| crystal | symmetry | system | method | remark | result | expt. |
|---|---|---|---|---|---|---|
| Mg2PbBiBr3 | P4/mmm | - | PET-OMat-S (machine-learned potential) | without LO-TO splitting | highest-frequency Γ mode without LO–TO splitting 214 cm⁻¹ | - |
| ZrTiGe2 | Pmma | +2% biaxial strain in the (001) plane, other dimensions held | SCAN | - | N(E) within ~0.4 eV of EF 0.486 states/eV per atom | - |
| cubic perovskite lead zirconate | - | started as Pmmm | HSE06@PBE | - | computed smallest direct gap 3.496 eV | - |
| Nb2Cr2CN | P4mm | - | r2SCAN+rVV10 | - | N(E) within ~0.2 eV of EF 0.414 states/eV per atom | - |
| Sb2As2Se3Te3 | Pm | +1.2% uniaxial strain along [100] | HSE06@PBE | - | computed smallest direct gap 0.626 eV | - |
| Se (selenium) | P3121 | - | r2SCAN+D4 | doubtful: it relaxed to a cell whose proportions differ from the given one's by over 8% | single-crystal elastic constant C33 87.71 GPa; single-crystal elastic constant C44 20.34 GPa; Poisson's ratio from the Hill-averaged bulk and shear moduli 0.266 | C33 = 74.1 GPa, C44 = 14.9 GPa (hexagonal, single crystal, 300 K), Poisson's ratio = 0.27 (from measured elastic constants, ultrasonic) |
| cubic ZrO2 | Fm-3m | at 3 GPa | MACE-MPA-0 (machine-learned potential) | - | volume 11.3 Å³ per atom | ZrO2 (Fm-3m) at ambient pressure: volume = 11.34 Å³/atom (diffraction) |
| PtHgIn | P3m1 | -3.6% biaxial strain in the (0001) plane, other dimensions held | r2SCAN meta-GGA | - | average nearest-neighbor distance 2.697 Å; shortest Hg nearest-neighbour distance 2.703 Å; maximum first-shell bond length around mercury 3.211 Å | - |
| GeSc2Te4 | Cccm | - | PET-OMAD-S (machine-learned potential) | - | B0 48 GPa | - |
| Li2MnF6 (lithium hexafluoromanganate(IV)) | P-31c | - | PBE+U | - | magnetic moment 0.33 Bohr magnetons per atom | - |
| NiAs-type PtSn | - | -3% uniaxial strain along [11-20] | optB88-vdW | - | volume 21.4 Å³ per atom | unstrained PtSn (P63/mmc): volume = 19.81 Å³/atom (diffraction) |
| Fe3Li3Se4 | Cm | on the lattice of Fe3Cu3Se4 | DFT (PBEsol) | - | computed electronic band gap 0.00 eV | - |
| tetragonal tin monoxide | - | +0.8% biaxial strain in the (100) plane | DFT-LDA | - | N(E) within ~0.2 eV of EF 0.050 states/eV per atom; strain energy per atom 0.248 meV atom⁻¹; mean in-plane stress (negative in compression) 0.325 GPa | - |
| Na3TaNb2O9 | P-3m1 | at 5 GPa | HSE06@PBE | - | computed electronic band gap 3.72 eV | - |
| CsGeI2Br | Pmmm | - | DFT (PBEsol) | - | lowest ω_opt(Γ) (< 0 if imaginary) -62.06 cm⁻¹ | - |
| Ba3ICl5 | - | ultrathin sheet | r2SCAN meta-GGA | - | computed smallest direct gap 5.530 eV | - |
| SD-Li2PNO2 | - | +3% biaxial strain in the (010) plane | DFT (PBEsol) | - | a-axis lattice constant 9.302 Å; cell length b 5.316 Å; lattice parameter c 4.843 Å; volumetric mass density 2.520 g cm⁻³; average nearest-neighbor distance 1.706 Å; shortest P nearest-neighbour distance 1.563 Å | Li2PNO2 (Cmc21): a = 9.069, b = 5.4, c = 4.686 Å (powder X-ray diffraction, on the paper's own axes) |
| Mg2SbCl | R3m | - | HSE06 hybrid DFT | - | computed electronic band gap 1.12 eV | - |
| SiO2 (silica) | Ima2 | -2% uniaxial strain along [100] | HSE06@PBE | - | computed electronic band gap 7.42 eV | unstrained SiO2 (quartz, P3121): band gap = 9.0 eV (approximate) |
| Pd2AgLi | Fm-3m | - | DFT-LDA | - | average band velocity magnitude at EF 3.282 10⁵ m/s | - |
| S (sulfur) | P3121 | - | PBE+D3(BJ) | without LO-TO splitting | highest-frequency Γ mode without LO–TO splitting 457 cm⁻¹ | S (orthorhombic S8, Fddd): highest zone-centre phonon = 470 cm⁻¹ (powder, Raman) |
| Mo3WSe8 | - | ultrathin sheet | rev-vdW-DF2 | doubtful: it includes the strain energy of another functional's geometry | formation energy from the elements -0.48 eV atom⁻¹ | - |
| GeSi2C2 | R3m | +0.8% biaxial strain in the (0001) plane | DFT-LDA | - | N(E) within ~0.2 eV of EF 0.123 states/eV per atom | - |
| Zr4S5Se3 | - | ultrathin sheet, +1.6% biaxial strain in its plane | DFT-LDA | - | IP 6.23 eV | - |
| Sr2ZrTiO6 | Pmm2 | - | rigid-ion Morse (force field) | doubtful | volume 13.3 Å³ per atom | - |
| diamond (carbon) | - | at 2 GPa | DFT (PBEsol) | - | harmonic mean of the directional hole effective masses 0.340 m_0 | C (diamond, Fd-3m) at ambient pressure: hole mass = 0.75 m_e (298 K) |
| Cu3Au-type VIr3 | - | - | DFT (PBEsol) | - | volumetric mass density 19.05 g cm⁻³; average nearest-neighbor distance 2.684 Å; a-axis lattice constant 3.796 Å; average distance from the V site to its 12 nearest neighbors 2.684 Å | a = 3.812 Å (diffraction) |
| Cr3Se4 | C2/m | spins ferromagnetic | DFT (PBEsol) | - | N(E) within ~0.4 eV of EF 0.467 states/eV per atom; spin polarization around the Fermi energy 30.14 %; max. atomic spin moment ms 2.929 μ_B | Cr3Se4 (C2/m): ordered moment = 4 μB (for Cr, 4.2 K, Cr I site) |
| ScInGa2O6 | R3 | R3 order with 25% unlike pairs | PET-OMat-S+D3(BJ) (machine-learned potential) | - | volume 11.1 Å³ per atom | - |
| WZrS4 | P-6m2 | +1.5% biaxial strain in the (0001) plane | PBE+D3(BJ) | - | volume 19.9 Å³ per atom | - |
| Pt8GeSi7 | Pm | +3% shear strain between [100] and [001] | DFT (PBE) | - | N(E) within ~0.4 eV of EF 0.255 states/eV per atom | - |
| Ta2W3CN4 | Amm2 | +1% uniaxial strain along [001] | DFT (PBEsol) | - | volume 10.4 Å³ per atom | - |